Ti₄Bi₂NaCsO₁₂ in No. 38, -1% equibiaxial strain in (001) by r2SCAN meta-GGA -> volume 13.8 A^3/atom
AgRu₂Nb in No. 123 by r2SCAN meta-GGA -> volume 15.2 A^3/atom
TlAuSc₂ in No. 123 by vdW-DF3-opt1 -> volume 20.7 A^3/atom
H₂CdF₄ in No. 12, under 7.5 GPa by r2SCAN meta-GGA -> volume 9.2 A^3/atom
Ca₄SrBaP₂Sb₂ in No. 107 by PBEsol+D3(BJ) -> volume 33.3 A^3/atom
Ti₆CSe₂ in No. 12, -1.2% equibiaxial strain in (001) by GGA-PBEsol -> volume 14.2 A^3/atom
GaFe₂Mn in No. 123 by PET-OMat-S (machine-learned potential) (remark: not the ground state) -> volume 12.2 A^3/atom
MnNbTa in No. 74, ferromagnetic configuration by GGA-PBEsol -> volume 15.5 A^3/atom
alpha-V₂Mg₂O₇ in No. 14, -1% [010] uniaxial strain by r2SCANh -> volume 11.5 A^3/atom; vs measured: unstrained V2Mg2O7 (P21/c): volume 11.74 Å³/atom (diffraction)
Al₂CoPd₆ in No. 69, +1% equibiaxial strain in (001) by PET-OMat-S (machine-learned potential) -> volume 14.6 A^3/atom
InAu₆Sr₂ in No. 225, under 1.5 GPa by PET-MAD-S 1.6 (machine-learned potential) -> volume 23.4 A^3/atom
VN in I4/mmm by r2SCAN meta-GGA -> volume 8.7 A^3/atom; vs measured: VN (Fm-3m): volume 8.77 Å³/atom (diffraction)
MnRh5Ag2 in I4/mmm by GGA-PBEsol (remark: not the ground state) -> volume 14.1 A^3/atom
Ni₂Co₂PdSi₁₀ in No. 160, under 3 GPa by PET-MAD-S 1.6 (machine-learned potential) -> volume 13.1 A^3/atom
Ta3W13 in Amm2, at 7.5 GPa by EAM (force field) -> volume 15.8 A^3/atom
WC-type VC by PET-OMat-S (machine-learned potential) -> volume 9.2 A^3/atom; vs measured: VC (Fm-3m): volume 9.14 Å³/atom (diffraction)
TiZnCu₂S₄ in No. 82 by optB88-vdW -> volume 19.4 A^3/atom
Mg4LaIn3 in P4/mmm by MS1 -> volume 26.3 A^3/atom
XeC₂O₄F₂ in No. 12, under 1.5 GPa by PET-OMat-S+D3(BJ) (machine-learned potential) -> volume 16.2 A^3/atom
corundum-type Ti2O3 in R-3c, +1.5% uniaxial strain along [1-100] by r2SCAN meta-GGA -> volume 10.4 A^3/atom; vs measured: unstrained Ti2O3 (R-3c): volume 10.44 Å³/atom (diffraction)
Cs2TlAlCl6 in Fm-3m, +1.5% biaxial strain in the (111) plane by HSE06 hybrid DFT -> volume 32.3 A^3/atom
Nb3SnC in Cmcm by GGA-PBEsol -> volume 15.9 A^3/atom
Mg4ZnGa in P4/mmm, -1.5% uniaxial strain along [100] by r2SCAN meta-GGA -> volume 19.4 A^3/atom
Mo3ReS6Te2 in Cm, at 6 GPa by r2SCAN+D3(BJ) -> volume 18.0 A^3/atom